First-principles data

At the r²SCAN level, Ti₃Rh₂Cd₃ in P6̄2m, #189 shows a ΔH_f of -0.42 eV atom⁻¹.
At the r2SCAN+U level, the (010) surface plane of nickel metasilicate (NiSiO₃) in C2/c, #15 shows an E_surf of 1.22 J m-2.
At the r²SCAN level, MgRh6Si3Sb in P-6m2 shows an atomic volume of 14.9 Å^3/atom.
At the r²SCAN level, SmMg₂Si₂ in P4/mmm, #123 (remark: 4f moments left out) shows a total magnetic moment per atom of 0.00 Bohr magnetons per atom.
According to r2SCAN+U, CaLaCrTiO₆ in Pc, #7 has an atomic volume of 11.5 Å^3/atom.
At the PET-MAD, on structures that it relaxed and DFT didn't level, the (130) surface plane of ZrIrZn in Cmcm, #63 (remark: on (130), next to Ir, Zn and Zr) shows a co-adsorption energy of neighbouring H₂ fragments from a machine-learning interatomic potential at its own optimised geometries of -0.97 eV.
According to HSEsol, Zn₈GaSi₇Sb₁₆ in I4̄, #82 has a ΔH_f of -0.03 eV atom⁻¹.
At the r²SCAN level, the (110) surface of CaHfO3 in I4/mcm shows an E_surf of 1.19 J m-2.
At the r²SCAN level, Hf₄Al₃C₆ in P6₃/mmc, #194 shows an atomic volume of 12.0 Å^3/atom.
According to r²SCAN, Ba₃SeO₆ in C2/m, #12 has a total magnetic moment per atom of 0.00 Bohr magnetons per atom.
At the an estimate of Ce³⁺'s light (PBEsol ΔSCF and a learned potential's force constants) level, Sr3AlO4F in I4/mcm (site: Sr2) shows a predicted Stokes shift ΔS of the Ce³⁺ activator of 0.17 eV and an estimated FWHM of each of the two Ce³⁺ emission bands at 300 K of 167 meV.
According to r2SCAN+U, the (100) surface plane of Mg₃NiO₄ in Pm3̄m, #221 has a H₂O adsorption energy at a metal or metalloid cation site of -0.63 eV, a NH₃ adsorption energy at a metal or metalloid cation site of -0.63 eV and a H₂O adsorption energy minus NH₃ adsorption energy on a metal/metalloid cation of -0.01 eV.